Calculated properties

We ran evGW0@r2SCAN on Ba3Sc2Bi4 (C2/m, monoclinic) ((100) biaxial strain, ε = -1.5%) (remark: doubtful: the step to a band edge, which was taken from another method's bands, may not hold here) and found that its calculated lowest direct band-gap energy E_dir is 1.149 eV.
When Ti4FeAl5 (P4/mmm, tetragonal) is calculated with r2SCAN, the reflectance at 589 nm is 49.38 %, the refractive index at 589 nm is 3.226, the extinction coefficient k at 589 nm is 2.763, the refractive index at 193 nm is 2.041 and the extinction coefficient k at 193 nm is 2.575.
When Mo4Ag (I4/m, tetragonal) is calculated with SevenNet-l3i5 (machine-learned potential), the ΔH_f is 0.3 eV per atom.
When Sr2PbO4 (P21/c) is calculated with M08-SO, the calculated lowest direct band-gap energy E_dir is 5.719 eV. When Sr2PbO4 (orthorhombic Pbam) is measured, the band gap is 1.75 eV (powder, 300 K, UV-Vis diffuse reflectance).
We ran AM05 on CaOF (C2/m, monoclinic) (remark: doubtful) and found that its m_h* (harmonic average over directions) is 8.001 m_e.
We ran HSE06+D3 on CClF3 (Cmc21, orthorhombic) and found that its calculated lowest direct band-gap energy E_dir is 8.694 eV.
We ran HSE06 on LaFe2Sn (P63/mmc, hexagonal) (with the lattice vectors of LaFe2Ge) and found that its D(E) averaged from about 0.2 eV below to about 0.2 eV above E_F is 0.594 states/eV per atom, its spin polarisation in the vicinity of the Fermi level is -45.17 % and its highest spin magnetic moment among all atomic sites is 2.469 μ_B.
We ran WC on Nb3Sb (Pm-3n) (remark: doubtful: the average over energy may be far from the value at the Fermi level itself, and can even change the other way) and found that its D(E) averaged from about 0.2 eV below to about 0.2 eV above E_F is 0.591 states/eV per atom.
When TiPtAu7 (Imm2, orthorhombic) is calculated with PBEsol (remark: doubtful: it relaxed to a cell whose proportions differ from the given one's by over 8%), the D(E) averaged from about 0.2 eV below to about 0.2 eV above E_F is 0.790 states/eV per atom, the isotropic shear modulus μ (Hill approximation) is 18.80 GPa, the E_VRH is 54.46 GPa, the Hill-averaged Poisson ratio is 0.448, the polycrystalline longitudinal elastic wave velocity v_l is 3.334 km/s and the aggregate shear-wave velocity V_S is 1.022 km/s.
We ran PBEsol on GaAl3BP5 (R3m, rhombohedral) and found that its cell volume per atom is 19 A^3/atom.
When CdPbHg6Se8 (Pm, monoclinic) is calculated with PET-OMat-S (machine-learned potential), the cell volume per atom is 32 A^3/atom.
When TiSn4C5 (P3m1) is calculated with HSE06, the calculated lowest direct band-gap energy E_dir is 2.361 eV and the median photon energy of the optical transitions is 5.529 eV.
When Cu2GaAlO4 (P-3m1) is calculated with PBE0, the calculated VBM–CBM gap is 3.2 eV. In the lab, CuAl0.5Ga0.5O2 (alloy, R-3m) shows a band gap of 2.84 eV (optical absorption).
When cubic inverse perovskite Ca3GeO is calculated with LDA, the polycrystalline longitudinal elastic wave velocity v_l is 6.456 km/s, the aggregate shear-wave velocity V_S is 4.031 km/s and the Debye temperature from elastic wave velocities is 491.1 K.
We ran MACE-MPA-0 (machine-learned potential) on Sc5Ga2C3 (R-3m, rhombohedral) and found that its elastic modulus C44 is 52.09 GPa, its Hill-averaged Poisson ratio is 0.231, its polycrystalline longitudinal elastic wave velocity v_l is 6.042 km/s, its aggregate shear-wave velocity V_S is 3.576 km/s and its Debye temperature from elastic wave velocities is 466.2 K.
When NbNi2CoAl2 (Pmma) is calculated with r2SCAN, the D(E) averaged from about 0.4 eV below to about 0.4 eV above E_F is 0.625 states/eV per atom.
We ran SevenNet-l3i5 (machine-learned potential) on Ba2SrBr6 (P-62m, hexagonal) and found that its ΔH_f is -2.3 eV per atom.
We ran LDA on CoCu3In2 (Cm, monoclinic) (remark: doubtful: it includes the strain energy of another functional's geometry) and found that its ΔH_f is 0.1 eV per atom.
When Ti8ZnC4 (I4/m, tetragonal) is calculated with mBEEF (remark: doubtful: it includes the strain energy of another functional's geometry), the ΔH_f is -0.7 eV per atom.
We ran r2SCAN on NbCoAl5 (P4/mmm, tetragonal) and found that its ΔH_f is -0.4 eV per atom.
We ran SCAN on MnGe (Pm-3m, cubic) (with the lattice vectors of MnSi) and found that its magnetic moment is 0.4 μB/atom. As measured, unstrained MnGe (cubic B20 (FeSi type), P213) has a saturation moment per atom of 1 μB (ceramic, high-field magnetisation).
When Pb2Al2O5 (Immm, orthorhombic) is calculated with GW (G0W0@HSE06), the calculated VBM–CBM gap is 3.9 eV.
We ran PET-OMat-S (machine-learned potential) on CoNi3Sn2 (P-3m1) (-2.4% biaxial strain in the (0001) plane) and found that its cell volume per atom is 13 A^3/atom.
When Ba2AlNbO6 (Fm-3m) is calculated with vdW-DF2, the isotropic shear modulus μ (Hill approximation) is 85.27 GPa, the E_VRH is 214.7 GPa, the elastic modulus C11 is 214.4 GPa, the elastic modulus C12 is 115.2 GPa and the elastic modulus C44 is 122.6 GPa.